DFT results

LDA gives Se_N in CN in Pnnm (1 out of 32) a net spin magnetic moment per cell of 1 μB and a largest single-site spin moment (m_max) of 0.608 μB.

optB88-vdW gives In_Zn in Ta₄ZnC₂P in P6̄m2 (1 out of 4) a density of states within about 0.4 eV of the Fermi energy of 0.337 states/eV per atom.

HSE06 predicts that the (112̄0) surface plane of CdHg₃S₂Te₂ in R3m (6.6 Å thick film) has an ionization energy of 5.79 eV.

r2SCAN predicts that the (101) surface plane of La₂Ni₂Ag in P4/mbm (8.5 Å thick film) has a calculated band gap of 0.00 eV.

HSE06 predicts that Au6GeBi2 in P-3m1 has a density of states within about 0.2 eV of the Fermi energy of 0.283 states/eV per atom.

r2SCAN predicts that In₃Se₂S₂ in P1̄ has a density of states within about 0.4 eV of the Fermi energy of 0.191 states/eV per atom.

HSE06 gives InBiO₄ in Cmmm (remark: doubtful: it includes the strain energy of another functional's geometry) a formation energy from the elements of -1.09 eV atom⁻¹.

r2SCAN gives Si substituting for C (site 2 of 2) in TiNbC in R3m (1 in 8) a substitution energy E_sub of 3.08 eV.

PBEsol predicts that a (10-10) film of Zr3O (about 8 Å thick, with C for the outermost O) has a workfunction of 3.15 eV.

r2SCAN predicts that CaMn₂Bi₂ in P3̄m1 has a cell parameter a of 4.625 angstrom and a lattice parameter c of 7.609 angstrom. Experiment gives it a = 4.629, c = 7.628 Å (trigonal La2O3-type, single crystal, 296 K, single-crystal XRD).

PET-OMat-S (machine-learned potential) gives In4GaTe3Se2 in R-3m an elastic modulus C44 of 13.85 GPa, a Poisson's ratio (Hill) of 0.343, a polycrystalline longitudinal elastic wave velocity vl of 3.132 km/s, a transverse wave speed cT in a polycrystalline solid of 1.533 km/s and a Debye temperature from elastic constants of 168.5 K.

r2SCAN gives MoAsP in P1 a density of states within about 0.4 eV of the Fermi energy of 0.193 states/eV per atom and an energy of mixing ΔE_mix (reference states: MoP₂ and MoAs₂, both in space group Cmc21) of 23.71 meV per atom.

PBEsol gives the (101̄0) surface plane of Hf₂Fe₃Sn in P6₃/mmc (13.1 Å thick film) (remark: doubtful) a total magnetic moment per atom of 0.73 μB/atom.

PBEsol predicts that the (10-10) surface of Sc2ZrAl6 in P6/mmm (19.9 Å film) has a workfunction of 4.33 eV.

r2SCAN gives Na3LiAu4Br8 in R-3m a formation energy from the elements of -1.01 eV atom⁻¹.

SevenNet-0 (machine-learned potential) gives LaCoRhPt₃ in Imma (remark: not the ground state) a transverse wave speed cT in a polycrystalline solid of 1.912 km/s and a Debye temperature from elastic constants of 244.4 K.

HISS gives the (100) surface plane of dicopper oxide in P4₃2₁2 (3.7 Å thick film) (remark: doubtful: a label or description may not fit the structure that was computed) an electron affinity (EA) of 4.73 eV. Experimentally, Cu2O (Pn-3m) has an electron affinity of 3.1 eV (approximate value).

PBEsol predicts that the (112̄0) surface plane of B₅P₂AsSb₂ in R3m (5.2 Å thick film) has a specific surface energy of 1.38 J m-2.

HSE06 gives Ga_Si (next to 2 Ge and 2 Si) in Si₂GeSn in I2₁2₁2₁ (1 out of 16) a calculated largest gap near EF of 0.691 eV and a calculated energy gap between occupied and unoccupied states of 0.000 eV.

EAM (force field) predicts that Fe₃Co₃Ni in I4mm has an atomic volume of 11.3 A^3/atom.

PBEsol gives U₂SbN₂ in I4/mmm an elastic modulus C13 of 71.91 GPa, an elastic modulus C33 of 151.8 GPa, an elastic modulus C44 of 31.11 GPa, a largest single-site spin moment (m_max) of 1.166 μB, a Poisson's ratio (Hill) of 0.298 and a polycrystalline longitudinal elastic wave velocity vl of 3.997 km/s.

PBEsol predicts that neutral Heᵢ in potassium hexafluoroiridate(IV) in P3̄m1 (27-atom simulation cell, with respect to the elemental phases) has a formation energy E_f of 0.73 eV.

r2SCAN gives Ag2NiO2 in R-3m a density of states within about 0.4 eV of the Fermi energy of 0.362 states/eV per atom and a largest single-site spin moment (m_max) of 0.820 μB.

PET-MAD-S 1.6 (machine-learned potential) predicts that Y₂Zn₆Ge₃ in P6̄2m has a bulk modulus K of 86 GPa.